DFT results

With HSE06, we obtain for a Te atom occupying a P lattice site in BaSrAg2P2 (space group #164) (1/8 substitution) a calculated largest gap near EF of 0.689 eV and a calculated energy gap between occupied and unoccupied states of 0.000 eV.

With HSE06, we obtain for a neutral S vacancy in MgHg4STe4 (space group #44) (simulation box of 50 atoms) a calculated largest gap near EF of 0.816 eV and a calculated energy gap between occupied and unoccupied states of 0.816 eV.

Calculations on a Cl atom occupying an O lattice site in ScInO3 (space group #148) (x_Cl = 8.33%) with SCAN yield a calculated largest gap near EF of 2.692 eV and a calculated energy gap between occupied and unoccupied states of 0.000 eV.

With HSEsol, we obtain for a neutral Bi-on-Tl antisite defect (site 1 of 2) in ScTl2BiSe4 (space group #10) (simulation box of 32 atoms) (remark: doubtful) a calculated largest gap near EF of 0.276 eV.

With HSE06, we obtain for a neutral Se vacancy (site 2 of 3) in Cd5HgSe3Te3 (space group #156) (simulation box of 36 atoms) a calculated largest gap near EF of 0.686 eV and a calculated energy gap between occupied and unoccupied states of 0.686 eV.

With HSE06, we obtain for Ti substituting for Sn in Cu2HgSnS4 (space group I-42m) (1 in 4) a calculated largest gap near EF of 1.216 eV and a calculated energy gap between occupied and unoccupied states of 1.216 eV. In experiments on undoped Cu2HgSnS4 (I-42m), the band gap is 0.83 eV (powder, UV/Vis/NIR diffuse reflectance).

Calculations on Fe substituting for Pt (site 2 of 2) in a sheet of HfPt3Se8 (1 in 9) with r2SCAN yield a calculated largest gap near EF of 0.280 eV and a calculated energy gap between occupied and unoccupied states of 0.263 eV.

Calculations on In2GeTe (space group #122) with HSE06 yield a calculated largest gap near EF of 0.403 eV and a calculated energy gap between occupied and unoccupied states of 0.403 eV.

Calculations on SrB2MnO6 (space group #148) with HISS yield a calculated largest gap near EF of 4.324 eV, a calculated energy gap between occupied and unoccupied states of 4.324 eV and a maximum site-projected spin moment of 2.811 μ_B.

With r2SCAN+D3(BJ)-ATM, we obtain for a Sb atom occupying a Te lattice site in Li2MgGeTe4 (space group #82) (1/16 substitution) a calculated largest gap near EF of 0.685 eV and a calculated energy gap between occupied and unoccupied states of 0.685 eV.

Calculations on a Ga atom occupying an Al lattice site in ordered AlAs0.5Sb0.5 (space group #122) (x_Ga = 5%) with SOGGA11-X yield a calculated largest gap near EF of 3.628 eV and a calculated energy gap between occupied and unoccupied states of 3.628 eV.

With HISS, we obtain for a Nb atom occupying a La lattice site in rhombohedral LAO (space group #167) (1/8 substitution) (remark: doubtful) a calculated largest gap near EF of 3.202 eV. Experimentally, undoped LaAlO3 (perovskite, R-3c) has a band gap of 5.6 eV.